DFT results

Within rVV10, beta-krypton difluoride (P = 1 GPa) is found to have an atomic volume of 18.7 A^3/atom.

BaZn₄Si₃ (space group P4/mmm) was studied in r2SCAN+SOC, where its atomic volume equals 18.9 A^3/atom.

HgZn2S2Te (space group P3m1) was studied in WC, where its atomic volume equals 24.3 A^3/atom.

RbCrF6 (space group R-3) was studied in LDA+U, where its atomic volume equals 13.3 A^3/atom.

CsAu₂Cl₂I (space group P2₁/m) was studied in hybrid DFT (HSE06), where its atomic volume equals 33.6 A^3/atom.

B₅Bi₂As₂Sb (space group R3m) (+2% (0001) biaxial strain) was studied in MACE-MPA-0 (machine-learned potential), where its atomic volume equals 17.7 A^3/atom.

Within vdW-DF3-opt2, WZrGe₂ (space group P6̄m2) is found to have an atomic volume of 17.4 A^3/atom.

ZrSnS₄ (space group P3m1) (1/1 SL) was studied in r2SCAN+D3(BJ), where its atomic volume equals 23.0 A^3/atom.

Within DFT-PBEsol, ordered Mg₀.₂Zn₀.₈S (space group I4̄m2) is found to have an atomic volume of 19.8 A^3/atom.

Within PET-OMAD-S (machine-learned potential), PbSi₃O₈ (space group P2/m) is found to have an atomic volume of 9.3 A^3/atom.

IrSb₂ (space group Fm3̄m) was studied in DFT (LDA), where its atomic volume equals 22.0 A^3/atom.

Experiment gives unstrained ZnIn2S4 (R3m) a volume of 22.65 Å³/atom (diffraction). Within optB88-vdW+U, rhombohedral zinc indium sulfide (+1% (0001) biaxial strain) is found to have an atomic volume of 23.5 A^3/atom.